DFT results

Within MS-PBEl, tetragonal Mn3Nb2Sc (space group P4/mmm) (remark: doubtful: it relaxed to a cell whose proportions differ from the given one's by over 8%) is found to have a density of states within about 0.2 eV of the Fermi level of 0.970 states/eV per atom, a spin polarisation near the Fermi level of -38.24 % and a largest spin moment on one atom of 3.030 μB.
cubic GaSc3O (space group Pm-3m) was studied in GGA-PBEsol (remark: without LO-TO splitting), where its top optical phonon equals 532 cm-1.
Within HSE, CsKNa2Se2 (space group P4mm) (on the lattice of CsKNa2S2) is found to have a theoretical band gap of 3.2 eV.
tetragonal ZnYCa (space group I4mm) was studied in r²SCAN, where its resistivity times mean free path, ρλ (in the basal plane) equals 20.87 10⁻¹⁶ Ω m² and its resistivity times mean free path, ρλ (along c) equals 17.46 10⁻¹⁶ Ω m².
monoclinic PdCo4Mn (space group P2/m) was studied in GGA-PBEsol, where its theoretical band gap equals 0.0 eV.
Within GGA-PBEsol, KAuSe2 (space group P4/mbm) (-3% biaxial strain in the (100) plane) (remark: without LO-TO splitting) is found to have a top optical phonon of 234 cm-1. Measurements on unstrained KAuSe2 (P4/mbm) find a highest zone-centre phonon of 231 cm⁻¹ (far-infrared absorption).
orthorhombic Ga2InP2Sb (space group Imm2) (uniaxially strained by -2.25% along [010]) was studied in MS2, where its volume equals 24 Å³/atom.
trigonal SnGe4Pb7 (space group P3m1) was studied in r²SCAN, where its density equals 9.001 g/cm³, its mean distance to the nearest neighbour equals 2.922 Å, its lattice constant a equals 3.454 Å, its lattice constant c equals 33.20 Å and its mean distance from the Pb site to its 4 nearest neighbours equals 3.331 Å.
tetragonal Ga2CoNb (space group P4/mmm) was studied in r2SCAN+rVV10, where its net moment equals 0.2 μB/atom.
Within HSE, GdNbO4 (space group I41/amd) (remark: without LO-TO splitting) is found to have a top optical phonon of 916 cm-1.
Within r2SCAN+rVV10, monoclinic ordered PbZnS1.5Te0.5 (space group Pm) is found to have a hole mass (harmonic mean over directions) of 0.793 m_e.
KInP2S6 (space group Imm2) was studied in GGA-PBEsol, where its energy of formation equals -0.5 eV/atom.
zinc-blende InP (space group F-43m) (+2.4% uniaxial strain along [110]) was studied in r²SCAN (remark: without LO-TO splitting), where its top optical phonon equals 296 cm-1. In experiments on unstrained InP (zinc blende (B3), F-43m), the highest zone-centre phonon is 306.9 cm⁻¹ (confocal micro-Raman).
Within DFT-LDA, Hg5Se4Te (space group R3m) is found to have an energy of formation of -0.2 eV/atom.
monoclinic Ga2CdSe2Te2 (space group C2) was studied in DFT-LDA, where its energy of formation equals -0.4 eV/atom.
Within HSE, cubic ZrCaF6 (space group Fm-3m) ((001)-plane biaxial strain: +2.4%, cell clamped out of plane) is found to have a theoretical band gap of 9.1 eV.